DFT results

[r2SCAN] Ti2NbZn2 (P-1): free-carrier plasma frequency = 2.59 eV, Fermi velocity vF (rms) = 2.26 ×10⁵ m/s, resistivity–mean free path product (ρλ) = 18.0 ×10⁻¹⁶ Ω m², lowest plasma frequency ωp = 2.24 eV, maximum plasma frequency = 3.01 eV, resistivity × MFP along the best axis = 14.4 ×10⁻¹⁶ Ω m²
[r2SCAN] La2NiSn2 (C2/m): free-carrier plasma frequency = 1.59 eV, Fermi velocity vF (rms) = 2.22 ×10⁵ m/s, resistivity–mean free path product (ρλ) = 46.9 ×10⁻¹⁶ Ω m², lowest plasma frequency ωp = 1.35 eV, maximum plasma frequency = 1.83 eV, resistivity × MFP along the best axis = 40.5 ×10⁻¹⁶ Ω m²
[r2SCAN] Zr5Ni2Al (I4/mmm): free-carrier plasma frequency = 3.09 eV, Fermi velocity vF (rms) = 3.06 ×10⁵ m/s, resistivity–mean free path product (ρλ) = 17.1 ×10⁻¹⁶ Ω m², lowest plasma frequency ωp = 1.81 eV, maximum plasma frequency = 3.56 eV, resistivity × MFP along the best axis = 13.3 ×10⁻¹⁶ Ω m²
[r2SCAN] Sr2PdGa3Sn4 (P-4m2): free-carrier plasma frequency = 4.38 eV, Fermi velocity vF (rms) = 6.92 ×10⁵ m/s, resistivity–mean free path product (ρλ) = 21.0 ×10⁻¹⁶ Ω m², lowest plasma frequency ωp = 1.55 eV, maximum plasma frequency = 5.25 eV, resistivity × MFP along the best axis = 15.2 ×10⁻¹⁶ Ω m²
[r2SCAN] ZrNbW14 (Cmmm): free-carrier plasma frequency = 6.24 eV, Fermi velocity vF (rms) = 8.14 ×10⁵ m/s, resistivity–mean free path product (ρλ) = 11.3 ×10⁻¹⁶ Ω m², lowest plasma frequency ωp = 6.12 eV, maximum plasma frequency = 6.34 eV, resistivity × MFP along the best axis = 10.8 ×10⁻¹⁶ Ω m²
[r2SCAN] Ca2MgZn6 (P-3m1): free-carrier plasma frequency = 5.57 eV, Fermi velocity vF (rms) = 7.78 ×10⁵ m/s, resistivity–mean free path product (ρλ) = 13.2 ×10⁻¹⁶ Ω m², lowest plasma frequency ωp = 5.02 eV, maximum plasma frequency = 5.82 eV, resistivity × MFP along the best axis = 12.4 ×10⁻¹⁶ Ω m²
[r2SCAN] Ta3Mo7 (C2/m): free-carrier plasma frequency = 6.79 eV, Fermi velocity vF (rms) = 7.92 ×10⁵ m/s, resistivity–mean free path product (ρλ) = 8.95 ×10⁻¹⁶ Ω m², lowest plasma frequency ωp = 6.57 eV, maximum plasma frequency = 7.01 eV, resistivity × MFP along the best axis = 8.48 ×10⁻¹⁶ Ω m²
[r2SCAN] dicalcium nitride (Ca2N) (Fd-3m): free-carrier plasma frequency = 0.42 eV, Fermi velocity vF (rms) = 1.86 ×10⁵ m/s, resistivity–mean free path product (ρλ) = 626 ×10⁻¹⁶ Ω m²; vs observed: Ca2N (R-3m): plasma energy 2.78 eV (Drude-Lorentz fit to reflectivity)
[r2SCAN] MnRu2 (Cm): free-carrier plasma frequency = 3.45 eV, Fermi velocity vF (rms) = 2.95 ×10⁵ m/s, resistivity–mean free path product (ρλ) = 13.4 ×10⁻¹⁶ Ω m², lowest plasma frequency ωp = 2.58 eV, maximum plasma frequency = 4.24 eV, resistivity × MFP along the best axis = 9.36 ×10⁻¹⁶ Ω m²
[r2SCAN] PtHg4 (Im-3m): free-carrier plasma frequency = 3.32 eV, Fermi velocity vF (rms) = 7.31 ×10⁵ m/s, resistivity–mean free path product (ρλ) = 33.7 ×10⁻¹⁶ Ω m²
[r2SCAN] Ni2Pt3Ge (Cmmm): free-carrier plasma frequency = 3.17 eV, Fermi velocity vF (rms) = 2.84 ×10⁵ m/s, resistivity–mean free path product (ρλ) = 15.6 ×10⁻¹⁶ Ω m², lowest plasma frequency ωp = 2.61 eV, maximum plasma frequency = 3.44 eV, resistivity × MFP along the best axis = 13.2 ×10⁻¹⁶ Ω m²
[r2SCAN] Au6Zn7 (R-3m): free-carrier plasma frequency = 5.82 eV, Fermi velocity vF (rms) = 9.43 ×10⁵ m/s, resistivity–mean free path product (ρλ) = 14.7 ×10⁻¹⁶ Ω m², lowest plasma frequency ωp = 5.39 eV, maximum plasma frequency = 6.03 eV, resistivity × MFP along the best axis = 14.0 ×10⁻¹⁶ Ω m²
[r2SCAN] Mg2Fe3As (R-3m): free-carrier plasma frequency = 2.55 eV, Fermi velocity vF (rms) = 2.05 ×10⁵ m/s, resistivity–mean free path product (ρλ) = 17.4 ×10⁻¹⁶ Ω m², lowest plasma frequency ωp = 2.16 eV, maximum plasma frequency = 2.73 eV, resistivity × MFP along the best axis = 14.8 ×10⁻¹⁶ Ω m²
[r2SCAN] Ca2InGe2 (P4/mbm): free-carrier plasma frequency = 3.76 eV, Fermi velocity vF (rms) = 5.77 ×10⁵ m/s, resistivity–mean free path product (ρλ) = 22.1 ×10⁻¹⁶ Ω m², lowest plasma frequency ωp = 3.09 eV, maximum plasma frequency = 4.06 eV, resistivity × MFP along the best axis = 21.0 ×10⁻¹⁶ Ω m²
[r2SCAN] Mg6Pd2Zn (P-3m1): free-carrier plasma frequency = 6.30 eV, Fermi velocity vF (rms) = 10.0 ×10⁵ m/s, resistivity–mean free path product (ρλ) = 12.9 ×10⁻¹⁶ Ω m², lowest plasma frequency ωp = 5.24 eV, maximum plasma frequency = 6.76 eV, resistivity × MFP along the best axis = 11.4 ×10⁻¹⁶ Ω m²
[r2SCAN] L21 Co2FeSi: free-carrier plasma frequency = 6.30 eV, Fermi velocity vF (rms) = 9.98 ×10⁵ m/s, resistivity–mean free path product (ρλ) = 13.0 ×10⁻¹⁶ Ω m², spin polarization of the current = 98 %